{"compound": "Cu", "space_group": "Fm-3m", "system": "(701) surface, unreconstructed, vicinal to (100)", "method": "LDA on rescaled PBEsol geometries", "remark": "not checked against measurements", "work function [eV]": 4.82, "experimental value": "Cu (Fm-3m): work function 4.7 eV (approximate value, photoelectric)"}
{"compound": "tantalum trialuminide (Al₃Ta)", "space_group": "I4/mmm, no. 139", "system": "(211)-oriented surface, outer planes as cut: Al/Ta/Al/Al at depths of 0.0/0.4/0.8/1.3 Å, axes: 3.8 × 3.8 × 8.6 Å", "method": "RPBE//rev-vdW-DF2", "remark": "not checked against measurements", "work function [eV]": 3.82, "experimental value": "Al3Ta (phase not stated): work function 3 eV (1500 K, approximate)"}
{"compound": "platinum (Pt)", "space_group": "Fm-3m, no. 225", "system": "cleavage fracture on a (111) plane decorated with Si_Pt substitutional defects, silicon sheet concentration 3.72/nm², equivalent to 1 in every 4 primitive planar cells, neutral supercell, split at an interlayer distance of 2.27 Å and then relaxed, Si on the exposed face", "method": "r²SCAN", "remark": "a lower, probably false magnetic state was set aside", "work function (of the face with Si) [eV]": 5.46}
{"compound": "bare TiN(100)", "method": "RPBE", "work function [eV]": 2.71}
{"compound": "RuAl", "space_group": "Pm-3m", "system": "(3 3 -1) surface, unreconstructed, vicinal to (110), lowest-energy edge termination in PBEsol at midway chemical potentials, whose least coordinated atom is Al with 7 neighbours, with 0.5 more Al atoms per period than the crystal and its terraces would have", "method": "RPBE on rescaled PBEsol geometries", "remark": "not checked against measurements", "work function [eV]": 4.51}
{"compound": "AlPd(110) surface", "space_group": "P2₁3, no. 198", "system": "outer planes as cut: Pd/AlPd/Al/Al at depths of 0.0/0.7/1.4/1.8 Å", "method": "optB88-vdW//rev-vdW-DF2", "remark": "not checked against measurements", "work function [eV]": 4.78}
{"compound": "AlMo₃(100) surface", "space_group": "Pm-3n, no. 223", "system": "outer planes as cut: Mo/AlMo2/Mo/AlMo2 at depths of 0.0/1.2/2.5/3.7 Å", "method": "r2SCAN+rVV10//rev-vdW-DF2", "remark": "not checked against measurements", "work function [eV]": 4.20}
{"compound": "zirconium trialuminide (ZrAl₃)", "space_group": "I4/mmm, no. 139", "system": "(101)-oriented surface, outer planes as cut: Al/Al/Al/Al at depths of 0.0/0.5/1.0/1.5 Å, number 1 by rising energy of 2 such terminations, which differ deeper down, axes: 4.0 × 4.0 × 17.3 Å", "method": "rev-vdW-DF2", "remark": "not checked against measurements", "work function [eV]": 4.73, "experimental value": "ZrAl3 (phase not stated): work function 3.31 eV (1400 K, approximate)"}
{"compound": "IrSi", "space_group": "Pnma", "system": "(011) surface, outer planes as cut: Si2/Si2/Ir2/Ir2 at depths of 0.0/1.1/1.9/2.1 Å, axes: 5.6 × 3.3 × 6.3 Å", "method": "RPBE//rev-vdW-DF2", "remark": "not checked against measurements", "work function [eV]": 4.52, "experimental value": "IrSi (Pnma): work function 5.08 eV (photoemission in UHV)"}
{"compound": "titanium disilicide (TiSi₂)", "space_group": "Fddd, no. 70", "system": "(110)-oriented surface, outer planes as cut: Ti2/Si2/Si2/Ti2 at depths of 0.0/0.7/1.4/2.1 Å, axes: 4.8 × 8.3 × 8.5 Å", "method": "optB88-vdW//rev-vdW-DF2", "remark": "not checked against measurements", "work function [eV]": 3.63, "experimental value": "TiSi2 (Fddd): work function 3.95 eV"}
{"compound": "cubic Al", "space_group": "Fm-3m", "system": "decohesion at a (111) layer of bismuth atoms substituting for aluminum, 3.63 Bi per nm² or 1 per 4 primitive cells of the plane, neutral cell, cut between atomic planes 2.30 Å apart, with Bi on the relaxed surface after cleaving", "method": "r²SCAN", "work function (of the face with Bi) [eV]": 4.14}
{"compound": "zinc sulfide (ZnS)", "space_group": "F-43m, no. 216", "system": "(111)-oriented surface, 18.7 Å thick slab with Zn- and S-terminated faces, cleaved between planes 2.34 Å apart, relaxed in a (1×1) surface cell", "method": "r²SCAN", "remark": "may depend on the slab's thickness", "work function (on the side cut with Zn outermost) [eV]": 3.01, "work function (on the side cut with S outermost) [eV]": 7.45}
{"compound": "niobium disilicide (NbSi₂)", "space_group": "P6₄22, no. 181", "system": "(10-12)-oriented surface, outer planes as cut: Si/NbSi/Nb/NbSi at depths of 0.0/0.4/0.8/1.3 Å", "method": "RPBE//rev-vdW-DF2", "remark": "not checked against measurements", "work function [eV]": 4.04, "experimental value": "NbSi2 (P6222): work function 4.2 eV"}
{"compound": "nickel monosilicide (NiSi)", "space_group": "Pnma, no. 62", "system": "(101)-oriented surface, outer planes as cut: Ni/Ni/Si/Si at depths of 0.0/0.1/0.2/0.8 Å, axes: 5.2 × 3.4 × 5.6 Å", "method": "rev-vdW-DF2", "remark": "not checked against measurements", "work function [eV]": 4.97, "experimental value": "NiSi (Pnma): work function 4.84 eV"}
{"compound": "molybdenum disilicide (MoSi₂)", "space_group": "I4/mmm, no. 139", "system": "(101)-oriented surface, outer planes as cut: Si/Si/Mo/Si at depths of 0.0/1.0/2.0/3.0 Å, axes: 3.2 × 3.2 × 7.9 Å", "method": "r2SCAN+rVV10//rev-vdW-DF2", "remark": "not checked against measurements", "work function [eV]": 5.84, "experimental value": "MoSi2 (I4/mmm): work function 4.73 eV"}
{"compound": "ruthenium (Ru)", "space_group": "P6₃/mmc, no. 194", "system": "(0001)-oriented surface", "method": "optB88-vdW//rev-vdW-DF2", "remark": "not checked against measurements", "work function [eV]": 5.27, "experimental value": "Ru (hcp, P63/mmc): work function 5.4 eV (single crystal, (0001) face)"}